r²SCAN predicts that IrRu<sub>3</sub> in P6<sub>3</sub>/mmc has a volume of 13.7 Å³/atom.
r²SCAN predicts that Ni<sub>2</sub>SSe in R3m has a volume of 14.9 Å³/atom.
r²SCAN gives Ba<sub>4</sub>O<sub>6</sub>Po in R-3c a volume of 19.3 Å³/atom.
r2SCAN+U predicts that FeLa<sub>2</sub>LiO<sub>6</sub> in Pmna has a volume of 11.5 Å³/atom.
r²SCAN gives CrMgPt<sub>4</sub> in P4/mmm a volume of 15.1 Å³/atom.
r²SCAN predicts that Ac<sub>4</sub>IrNi<sub>3</sub> in Pmm2 has a volume of 25.6 Å³/atom.
r²SCAN predicts that Rh2O3 in R-3c has a volume of 10.6 Å³/atom.
r²SCAN gives Hg<sub>7</sub>Mg<sub>8</sub>Ti in P4mm a volume of 20.5 Å³/atom.
r²SCAN predicts that Ga<sub>7</sub>Ge<sub>6</sub>Li<sub>3</sub>N<sub>16</sub> in P6<sub>3</sub> has a volume of 11.2 Å³/atom.
Experiment gives VO(PO4) (Pnma) a volume of 11.87 Å³/atom (diffraction). r²SCAN gives oxovanadium(V) phosphate in P4/n a volume of 11.4 Å³/atom.
r²SCAN predicts that GeO<sub>6</sub>PdTe in C2 (nonmagnetic calculation) has a volume of 11.7 Å³/atom.
r2SCAN+rVV10 gives AsFe<sub>2</sub>P<sub>3</sub> in Pm a volume of 13.1 Å³/atom.
In the lab, Bi4Ge3O12 (I-43d) shows a volume of 15.34 Å³/atom (diffraction). r2SCAN+rVV10 gives BGO (bismuth orthogermanate) a volume of 15.1 Å³/atom.
GGA-PBEsol gives Ag<sub>8</sub>Cl<sub>48</sub>CuRb<sub>15</sub>Tb<sub>8</sub> in R3 a volume of 28.6 Å³/atom.
r2SCANh predicts that SrZn15SeS15 in Pmn21 has a volume of 20.5 Å³/atom.
r²SCAN predicts that Cu<sub>3</sub>Po<sub>3</sub>SeTa in Pma2 has a volume of 26.8 Å³/atom.